Computed values

DFT-r2SCAN run on cubic Ba2MnMoO6 (Fm-3m) (remark: doubtful) finished: V/N = 13.7 Å^3/atom; vs experiment: volume 13.69 Å³/atom (diffraction)